First-principles data

Q: What does DFT (r2SCAN) give for ScZrPd4Ga2 [P-6m2]?
A: The a-axis length is 4.281 angstrom and the lattice parameter c is 8.574 angstrom.

Task: estimate the DFT (r2SCAN) result for Ge substituting for As in Sr3As2 [C2/m] (1 in 14).
Answer: a-axis length 7.600 angstrom, cell parameter along the b axis 14.51 angstrom, lattice parameter c 4.641 angstrom, average of the 6 shortest interatomic distances from the doping site 3.195 angstrom and relative change in volume per atom 0.325 %

Task: estimate the DFT (r2SCAN) result for AgMgSr2 [P4/mmm].
Answer: a-axis length 3.939 angstrom, lattice parameter c 8.535 angstrom, density 3.855 g/cm³, mean NN distance 3.450 angstrom and shortest interatomic distance 3.387 angstrom

Q: What does DFT (r2SCAN) give for a Zr-for-La substitution in AlCu2LaMg [I-4m2] (site fraction 1/5)?
A: The a-axis length is 4.107 angstrom, the lattice parameter c is 11.32 angstrom, the average of the 16 shortest interatomic distances from the doping site is 3.261 angstrom and the relative change in volume per atom is -3.519 %.

Task: estimate the DFT (r2SCAN) result for Pt substituting for Ir (14-fold site) in Mg2Ir5ZnB2 [P4/mbm] (1 in 20).
Answer: a-axis length 9.403 angstrom, lattice parameter c 2.917 angstrom, average of the 2 shortest interatomic distances from the doping site 2.225 angstrom and relative change in volume per atom 0.206 %

Task: estimate the DFT (r2SCAN) result for As substituting for P (site 8 of 8) in MnP4 [Cc] (1 in 32).
Answer: a-axis length 5.110 angstrom, cell parameter along the b axis 10.53 angstrom, lattice parameter c 10.89 angstrom, average of the 4 shortest interatomic distances from the doping site 2.291 angstrom and relative change in volume per atom 0.728 %

Q: What does DFT (r2SCAN) give for CIn2OY6 [Fm-3m]?
A: The a-axis length is 9.682 angstrom.

Task: estimate the DFT (r2SCAN) result for Al3PtTi2 [Cmmm].
Answer: a-axis length 3.810 angstrom, cell parameter along the b axis 12.05 angstrom, lattice parameter c 4.010 angstrom, density 6.704 g/cm³, mean NN distance 2.744 angstrom and shortest interatomic distance 2.727 angstrom

Q: What does DFT (PBEsol) give for a Bi-for-Ge substitution in thortveitite-type Ge2O7Sc2 (site fraction 1/6)?
A: The a-axis length is 6.452 angstrom, the cell parameter along the b axis is 8.918 angstrom, the lattice parameter c is 4.989 angstrom, the average of the 4 shortest interatomic distances from the doping site is 2.090 angstrom and the relative change in volume per atom is 2.076 %.

Task: estimate the DFT (PBEsol) result for Cu3Pd4V [Pmma].
Answer: a-axis length 8.631 angstrom, cell parameter along the b axis 5.471 angstrom and lattice parameter c 4.458 angstrom

Task: estimate the DFT (PBEsol) result for In substituting for Ni in Ni [Fm-3m] (1 in 27).
Answer: a-axis length 3.498 angstrom, average of the 12 shortest interatomic distances from the doping site 2.529 angstrom and relative change in volume per atom 2.990 %

Q: What does hybrid DFT (HSE06) give for Cs4KCuO2S [P4/mmm]?
A: The a-axis length is 5.905 angstrom, the lattice parameter c is 8.775 angstrom, the density is 3.790 g/cm³, the mean NN distance is 2.620 angstrom and the S–neighbour distance averaged over the 12 closest atoms is 3.847 angstrom.

Q: What does DFT (r2SCAN) give for a Ti-for-Sc substitution (next to 1 As, 3 P and 2 S) in As2P3SSc6 [P-1] (site fraction 1/18)?
A: The a-axis length is 3.775 angstrom, the cell parameter along the b axis is 7.561 angstrom, the lattice parameter c is 8.432 angstrom, the average of the 6 shortest interatomic distances from the doping site is 2.616 angstrom and the relative change in volume per atom is -0.888 %.

Task: estimate the DFT (PBEsol) result for Ce2InPd2 [P4/mbm].
Answer: a-axis length 7.680 angstrom, lattice parameter c 3.765 angstrom, density 9.091 g/cm³, mean NN distance 2.865 angstrom and shortest interatomic distance 2.816 angstrom

Task: estimate the DFT (r2SCAN) result for a Mn-for-Ti substitution in GdFeO3-type LaO3Ti (site fraction 1/8).
Answer: a-axis length 5.620 angstrom, cell parameter along the b axis 7.950 angstrom, lattice parameter c 5.590 angstrom, average of the 6 shortest interatomic distances from the doping site 2.124 angstrom and relative change in volume per atom 1.661 %

Task: estimate the DFT (r2SCAN) result for Ag5Mg4Sn [P4/mmm].
Answer: a-axis length 3.430 angstrom, lattice parameter c 15.95 angstrom, density 6.685 g/cm³, mean NN distance 2.883 angstrom and shortest interatomic distance 2.858 angstrom

Task: estimate the DFT (r2SCAN) result for CNSe2Y4 [P2/m].
Answer: a-axis length 6.438 angstrom, cell parameter along the b axis 3.722 angstrom and lattice parameter c 6.850 angstrom

Q: What does DFT (r2SCAN) give for AgCa2Cu3Sn4 [P-4m2]?
A: The a-axis length is 4.414 angstrom and the lattice parameter c is 11.17 angstrom.

Q: What does r2SCAN+rVV10 give for Ge4S3Se5Sn4 [Pm]?
A: The a-axis length is 9.017 angstrom, the cell parameter along the b axis is 3.905 angstrom and the lattice parameter c is 11.12 angstrom.

Task: estimate the DFT (r2SCAN) result for AgVZr [P4/nmm].
Answer: a-axis length 3.088 angstrom and lattice parameter c 11.21 angstrom

Task: estimate the DFT (PBEsol) result for a Hf-for-Zr substitution (next to 4 Mg and 8 Zr) in ordered Mg0.5Zn0.5Zr2 [P4/mmm] (site fraction 1/16).
Answer: a-axis length 3.024 angstrom, lattice parameter c 13.64 angstrom, average of the 12 shortest interatomic distances from the doping site 3.149 angstrom and relative change in volume per atom -0.066 %

Task: estimate the DFT (r2SCAN) result for CuGe2LaNi [I-4m2].
Answer: a-axis length 4.205 angstrom, lattice parameter c 9.978 angstrom, density 7.651 g/cm³, mean NN distance 2.582 angstrom and shortest interatomic distance 2.416 angstrom

Q: What does DFT (r2SCAN) give for Cr2Mn3V [P4/mmm]?
A: The a-axis length is 2.814 angstrom, the lattice parameter c is 8.439 angstrom, the density is 7.944 g/cm³, the mean NN distance is 2.432 angstrom and the shortest interatomic distance is 2.427 angstrom.

Task: estimate the r2SCAN+D3(BJ) result for ZrTiS2Se2 [P2/m].
Answer: a-axis length 5.954 angstrom, cell parameter along the b axis 3.595 angstrom, lattice parameter c 6.240 angstrom, density 4.489 g/cm³, mean NN distance 2.507 angstrom and β (conventional cell) 90.62 degrees

Q: What does DFT (r2SCAN) give for ZrCu6Ga6 [Immm]?
A: The a-axis length is 5.129 angstrom, the cell parameter along the b axis is 8.288 angstrom and the lattice parameter c is 8.502 angstrom.

Task: estimate the DFT (r2SCAN) result for Tl substituting for Cd in AgCuCdGeSe4 [I-4] (1 in 4).
Answer: a-axis length 5.972 angstrom, lattice parameter c 11.23 angstrom, average of the 4 shortest interatomic distances from the doping site 2.864 angstrom and relative change in volume per atom 1.420 %

In experiments on Cu3AsS4 (Pmn21), a = 7.399, b = 6.428, c = 6.145 Å (diffraction, on the paper's own axes).
Q: What does DFT (r2SCAN) give for Cu3AsS4 [Pmn21]?
A: The a-axis length is 7.375 angstrom, the cell parameter along the b axis is 6.407 angstrom and the lattice parameter c is 6.127 angstrom.

Task: estimate the DFT (r2SCAN) result for F2O3Sr4 [C2/m].
Answer: a-axis length 12.28 angstrom, cell parameter along the b axis 3.632 angstrom, lattice parameter c 9.285 angstrom, density 4.233 g/cm³, mean NN distance 2.487 angstrom and β (conventional cell) 124.2 degrees

Q: What does DFT (r2SCAN) give for a Cd-for-Zn substitution (site 2 of 2) in BeHgS4Zn2 [R3m] (site fraction 1/8)?
A: The a-axis length is 3.807 angstrom, the lattice parameter c is 38.32 angstrom, the average of the 4 shortest interatomic distances from the doping site is 2.492 angstrom and the relative change in volume per atom is 1.811 %.

Task: estimate the DFT (PBEsol) result for Al substituting for Co (next to 6 Co and 6 Fe) in Fe2Co5Pt [R3m] (20% Al).
Answer: a-axis length 2.572 angstrom, lattice parameter c 48.49 angstrom, average of the 12 shortest interatomic distances from the doping site 2.544 angstrom and relative change in volume per atom 1.200 %

Task: estimate the r2SCAN+rVV10 result for an Au-for-Mo substitution in molybdite (MoO3) (25% Au substitution).
Answer: a-axis length 13.26 angstrom, cell parameter along the b axis 3.778 angstrom, lattice parameter c 3.901 angstrom, average of the 4 shortest interatomic distances from the doping site 1.942 angstrom and relative change in volume per atom -1.262 %

When K2SrCr2O8 (R-3m) is measured, a = 5.678, c = 21.027 Å (298 K, powder X-ray diffraction).
Task: estimate the hybrid DFT (HSE06) result for K2SrCr2O8 [R-3m].
Answer: a-axis length 5.702 angstrom, lattice parameter c 21.11 angstrom, density 3.333 g/cm³, mean NN distance 1.856 angstrom and K–neighbour distance averaged over the 10 closest atoms 2.918 angstrom